* orthorhombic W5Ge3Si7 [Fmm2, no. 42], (001)-plane biaxial strain: +2.25%: SCAN density of states within about 0.4 eV of the Fermi level 0.135 states/eV per atom
* trigonal InGaAs2N4 [P3m1, no. 156]: DFT (PBE) lowest optical phonon at the zone centre (negative if imaginary) 76.78 cm⁻¹
* rhombohedral FeMn3Si4 [R3, no. 146]: SevenNet-l3i5 (machine-learned potential) formation energy -0.50 eV per atom
* monoclinic ZrTa2Nb3N6 [C2/m, no. 12], pressure: 8 GPa: DFT (PBEsol) calculated band gap 0.00 eV
* orthorhombic EuMgF4 [Cmcm, no. 63]: PBE+U volume 14.3 Å³ per atom
* PbAs2Se2Te2 [R-3m]: DFT-LDA bulk modulus 44 GPa
* tetragonal calcium fluoride [P4/mmm, no. 123]: DFT (PBEsol) static dielectric constant 10.9 [experiment: CaF2 (phase not stated): static permittivity = 6.8 (single crystal, 303 K, as-cleaved, frequency independent 10^2 to 10^7 Hz, capacitance bridge)]
* rhombohedral Li2ClI [R-3m, no. 166], (10-10)-plane biaxial strain: -1.2%: DFT-LDA strain normal to the (10-10) plane 0.852 %
* Mo2Se2TeS, sheet, +0.75% biaxial strain in its plane: RPBE calculated band gap 0.00 eV
* tetragonal Ga2NP [P-4m2, no. 115]: DFT (PBE) volume 16.0 Å³ per atom
* rhombohedral ZnNiO2 [R-3m, no. 166]: DFT (PBEsol) volume 9.3 Å³ per atom
* trigonal AgCu2Al [P3m1, no. 156]: PW91 density of states within about 0.4 eV of the Fermi level 0.260 states/eV per atom
* cubic MoIrSi [F-43m, no. 216], same cell size and shape as MoCoSi: DFT (PBEsol) density of states within about 0.2 eV of the Fermi level 0.592 states/eV per atom, mean Fermi velocity 4.757 10⁵ m/s
* rhombohedral NbZrCN [R3m, no. 160], pressure: 2.5 GPa: DFT (PBE) volume 11.7 Å³ per atom
* orthorhombic BC2O [Pmm2, no. 25]: MS2 (remark: doubtful: it includes the strain energy of another functional's geometry) formation energy -0.20 eV per atom
* hexagonal ScInO3 [P63/mmc, no. 194]: MACE-MPA-0+D3(BJ) (machine-learned potential) volume 13.2 Å³ per atom
* pyrolusite (manganese dioxide), (001)-plane biaxial strain: +2.4%: r2SCAN meta-GGA volume 9.5 Å³ per atom [experiment: unstrained MnO2 (P42/mnm): volume = 9.30 Å³/atom (diffraction)]
* monoclinic GaAl3P3As [Cm, no. 8]: PBEsol+D3(BJ) calculated smallest direct gap 1.610 eV
* cubic Mo4GaSe8 [F-43m, no. 216], (111)-plane biaxial strain: +0.5%: DFT (PBEsol) (remark: doubtful: the cells may differ in a second way, such as a distortion that only some of them made, so their differences needn't come from the stated change) largest spin moment on one atom 0.167 μB, energy relative to the unstrained cell -2.839 meV/atom, mean in-plane stress, positive in tension -0.204 GPa
* tetragonal BaSrHf2O6 [P4/mmm, no. 123], (100)-plane biaxial strain: +1%: DFT (PBEsol) lattice constant c 8.332 Å, density 7.896 g/cm³, mean distance to the nearest neighbour 2.236 Å, shortest distance from Ba to its first shell of neighbours 2.925 Å, longest distance from Ba to its first shell of neighbours 2.982 Å, strain normal to the (100) plane -0.441 %
* tetragonal Zn5Se2Te3 [I-4m2, no. 119]: DFT (PBEsol) mean electron effective mass 0.08 electron masses
* rhombohedral bismuth sulfide [R-3m, no. 166]: DFT-LDA calculated band gap 0.00 eV [experiment: Bi2S3 (orthorhombic, Pnma): band gap = 1.3 eV]
* rhombohedral Hf2NP [R-3m, no. 166]: PET-OMat-S (machine-learned potential) bulk modulus 185 GPa
* orthorhombic SrLa [Cmmm, no. 65]: DFT (PBEsol) density of states within about 0.2 eV of the Fermi level 1.637 states/eV per atom, mean Fermi velocity 2.392 10⁵ m/s
* trigonal VSiCSn [P3m1, no. 156]: rev-vdW-DF2 formation energy 0.56 eV per atom
* rhombohedral PbHgTe2 [R-3m, no. 166]: DFT (PBEsol) density of states within about 0.2 eV of the Fermi level 0.350 states/eV per atom, mean Fermi velocity 6.989 10⁵ m/s
* cubic tungsten hexachloride [Im-3m, no. 229]: DFT-LDA calculated smallest direct gap 1.952 eV
* SiO2 [P6422]: HSE06@PBE calculated smallest direct gap 7.727 eV [experiment: SiO2 (P42/mnm): optical gap = 8.75 eV (single crystal, 290 K, optical absorption threshold)]
* orthorhombic Hf3ZrS8 [Cmmm, no. 65]: DFT (PBEsol) volume 19.3 Å³ per atom
* antimony trisulfide, 2D sheet, biaxially strained in plane by -2%: r²SCAN+D4 electron affinity 4.68 eV
* orthorhombic In2GaAlSb4 [Pmm2, no. 25]: DFT-LDA formation energy -0.09 eV per atom
* Cs2KMn3F9 [R3m]: PBE+U largest spin moment on one atom 4.660 μB